First-principles data

Measurements on unstrained ZnS (β, F-43m) find a band gap of 3.6 eV (0 K). At the DFT (LDA) level, 15R-zinc monosulfide in R3m (-2% biaxial strain in the (0001) plane) shows a theoretical band gap of 1.78 eV.
According to hybrid DFT (HSE06), Cu2InGaO4 in P-3m1 (+1.12% shear strain between [1-100] and [0001]) has a theoretical band gap of 1.87 eV.
In the lab, GaP (P63mc) shows a band gap of 2.19 eV (nanostructure, film, 10 K, photoluminescence excitation). At the GW (G0W0 from PBEsol) level, wurtzite GaP in P63mc (+3.6% shear strain between [0001] and [11-20]) shows a theoretical band gap of 2.01 eV.
According to DFT (LDA), SiNbN2 in I41/amd has a theoretical band gap of 0.00 eV.